BiInSe₃ in R3m, no. 160, two-dimensional (2D) nanosheet, layer number N = 1 by revPBE+D3(BJ) (remark: doubtful) -> valence band maximum below the vacuum level 5.69 eV
Cs₂PtI₆ in Fm-3m, no. 225, point defect V_{Cs} (q = 0), 36-atom simulation cell, with respect to the elemental phases by r²SCAN (remark: doubtful: it includes the strain energy of another functional's geometry) -> E_f 4.56 eV
(10-10) wurtzite AlSb surface in P6₃mc, no. 186, 7.5 Å slab by PBE0@PBE -> calculated direct band gap 2.413 eV; vs lab value: bulk AlSb (F-43m): smallest direct gap 2.22 eV (300 K, optical)
(010) TiO₂ surface in Pnma, no. 62, 5.5 Å slab by DFT-LDA -> valence band maximum below the vacuum level 8.15 eV; vs lab value: TiO2 (phase not stated): ionisation energy 7.3 eV
(110) bcc V surface, 6.3 Å slab by GGA-PBEsol -> E_surf 2.73 J m⁻²; vs lab value: V (bcc, Im-3m): mean surface energy 2.5 J/m²
B1 RbH by GGA-PBEsol -> total (electronic + ionic) dielectric constant 8.4
WC-type NbN in P-6m2, (11-20) surface, 5.9 Å film by GGA-PBE (remark: doubtful: it includes the strain energy of another functional's geometry) -> E_surf 2.85 J m⁻²
Ta₂Nb₂BC in P-3m1, no. 164 by PET-OMAD-S (machine-learned potential) -> C44 61.36 GPa, isotropic Poisson ratio (VRH) 0.320, polycrystalline longitudinal sound velocity 5.208 km/s, vt (polycrystal) 2.681 km/s, Debye characteristic temperature from elastic data 370.2 K
CoAg in P-6m2, (11-20) surface, 7.9 Å film by DFT-LDA -> average nearest-neighbour interatomic distance 2.399 Å, slab thickness between the outermost nuclei 6.997 Å, min. internuclear distance 2.194 Å
Ag₂Cu₂Al in I4mm, no. 107 by PET-OMAD-S (machine-learned potential) -> K0 121 GPa
SrPd₂As₂ in I4/mmm, no. 139, point defect Y_{Sr}, substituted fraction x = 1/5 by PET-OMAD-S (machine-learned potential) -> energy of substitution -0.13 eV
Al₃N₂As in Cm, no. 8, point defect Te_{As}, substituted fraction x = 1/5 by r²SCAN (remark: doubtful: it includes the strain energy of another functional's geometry) -> energy of substitution 1.46 eV
Ca₂N in R-3m, no. 166, point defect C_{N}, dopant: C, 14.3% by optB88-vdW -> density of electronic states g(E) within roughly 0.4 eV on either side of the Fermi level 0.376 states/eV per atom
(100) ordered ZnSe₀.₂Te₀.₈ surface in I-4, no. 82, 9.5 Å slab by GGA-PBEsol -> conduction band minimum below the vacuum level 3.90 eV
SrTiNi2Sb2 in R3m, (11-20) surface, 6.5 Å film by GGA-PBE -> average nearest-neighbour interatomic distance 2.528 Å, slab thickness between the outermost nuclei 4.862 Å, min. internuclear distance 2.252 Å
(010) ordered AlP₀.₇₅As₀.₂₅ surface in Cm, no. 8, 7.8 Å slab by GGA-PBEsol -> conduction band minimum below the vacuum level 4.45 eV
ordered Sr₀.₅Ca₀.₅AlO₃ in P4/mmm, no. 123 by r2SCAN+D3(BJ) (remark: doubtful) -> density of electronic states g(E) within roughly 0.4 eV on either side of the Fermi level 0.590 states/eV per atom
3R-WS2 in R3m, sheet, 5 layers by optB88-vdW (remark: doubtful) -> valence band maximum below the vacuum level 5.20 eV; vs lab value: WS2 (R3m): ionisation energy 5.74 eV (film, 1 layer)
InAl2P2As in P3m1, Se substituting for P (next to 1 Al and 3 In), 1 in 8 by MACE-MPA-0 (machine-learned potential) -> energy of substitution -0.14 eV
GaAl₂P₃ in C222, no. 21, point defect V_{Al} (q = 0) (site 3 of 3), 24-atom simulation cell by GGA-PBEsol -> mean outward relaxation of the nearest neighbours around the defect -0.014 Å, maximum change in position of a host atom 0.068 Å
(0001) hexagonal NbSi₂ surface, 4.4 Å slab by GGA-PBE -> average nearest-neighbour interatomic distance 2.585 Å, slab thickness between the outermost nuclei 2.307 Å, min. internuclear distance 2.585 Å
TiCuAl₂ in Pmn2₁, no. 31 by PET-OMAD-S (machine-learned potential) -> volume 14.6 Å³ per atom
α-ZrNBr by DFT-LDA -> volume 20.5 Å³ per atom; vs lab value: volume 21.37 Å³/atom (diffraction)
Ba₂Sb in I4/mmm, no. 139 by DFT-LDA -> density of electronic states g(E) within roughly 0.2 eV on either side of the Fermi level 0.528 states/eV per atom